Computed values

## BeMnCl4 [Pc, No. 7], double counting: following, kelvin: 600
PBEsol+DMFT at 600 K results
magnetic ions' share of the states at the poorer edge of the gap by DMFT, taken as 0 if there is no gap or a wide band sets it: 46 %
mean lasting moment of the Mn atoms by DMFT: 4.9 μB

## Tl2O [R-3m]
r²SCAN+rVV10 results
Debye mean of the sound speeds: 1.26 km/s
highest sound speed in any direction: 2.44 km/s
lowest sound speed in any direction: 0.96 km/s
acoustic impedance of a polycrystal: 22.0 MRayl
least lattice thermal conductivity at 300 K by Cahill's model: 0.30 W/(m K)

## Ag2S [P4/nmm, No. 129]
PET-MAD, harmonic (on a structure that the potential relaxed and DFT didn't) results
lowest optical phonon at Γ (negative if imaginary) by a learned potential: 18 cm⁻¹
highest phonon at Γ without the LO shift by a learned potential: 293 cm⁻¹
lowest phonon among the waves that double the cell (negative if imaginary) by a learned potential: 18 cm⁻¹
most imaginary phonon (negative, or 0 if there is none) by a learned potential: 0 cm⁻¹
top of the phonon spectrum by a learned potential: 318 cm⁻¹
mean phonon frequency by a learned potential: 138 cm⁻¹

## ZnMo6S8 [P-1]
r2SCAN results
density: 5.16 g/cm³
energy above competing phases: 47 meV/atom
cohesive energy: 4.69 eV/atom
states at Fermi level: 0.24 per eV per atom

## KAuI4 [I4/mcm]
r²SCAN+rVV10 results
volume: 40 Å³/atom
experimental value: KAuI4 (P21/c): volume 38.89 Å³/atom (diffraction)

## BN [P6_3/mmc, No. 194]
r²SCAN+rVV10 results
volume: 9 Å³/atom
experimental value: volume 9.04 Å³/atom (diffraction)

## Nd2O2S [P-3m1, No. 164]
r2SCAN results
energy of formation: -3.4 eV/atom
experimental value: formation enthalpy -1734 kJ/mol (powder, average of compiled experimental values)

## LiIO3 [Pna21]
PBE results
volume: 15 Å³/atom
experimental value: volume 14.56 Å³/atom (diffraction)

## TaTl3Po4 [I-43m, No. 217]
r²SCAN+rVV10 results
net moment: 0.0 μB/atom

## VS2Br2 [C2/m, No. 12]
r²SCAN+rVV10 results
energy of formation: -0.8 eV/atom

## RbPF6 [C2/c, No. 15]
PBE results
density: 2.83 g/cm³
energy above competing phases: -187 meV/atom
cohesive energy: 4.19 eV/atom

## CoFe2TiO6 [R3], start: HSE06
G0W0 from HSE06 results
band gap by G0W0 from HSE06: 2.75 eV
least direct gap within one spin by G0W0 from HSE06: 3.59 eV
splitting of the conduction edge between the spins by G0W0 from HSE06: 0.95 eV
splitting of the valence edge between the spins by G0W0 from HSE06: 0.76 eV

## LiGaSiO4 [Fdd2, No. 43]
r2SCAN results
calculated band gap: 4.8 eV

## Th3SnSe7 [Pm, No. 6]
r²SCAN+rVV10 results
density: 7.30 g/cm³
cohesive energy: 5.44 eV/atom

## MnCr2Se3S [Cm, No. 8]
r2SCAN results
volume: 20 Å³/atom

## spinel MgCr2S4
r2SCAN results
net moment: 0.9 μB/atom